r2SCAN+rVV10 predicts that orthorhombic CuTaS3 (Pnma) has a theoretical E_gap of 0.58 eV. Measurements on it find a band gap of 1.24 eV (photoluminescence).
HSE06 predicts that AlH3 (R-3c) has a theoretical E_gap of 3.46 eV. Measurements on AlH3 (R-3c) find an optical gap of 3.72 eV (powder, UV-vis diffuse reflectance absorption edge).
r2SCAN+rVV10 predicts that tetragonal cesium arsenide (I4/mcm) has a theoretical E_gap of 0.00 eV.
HSE06 gives orthorhombic copper oxysulfate (Fddd) a theoretical E_gap of 3.71 eV.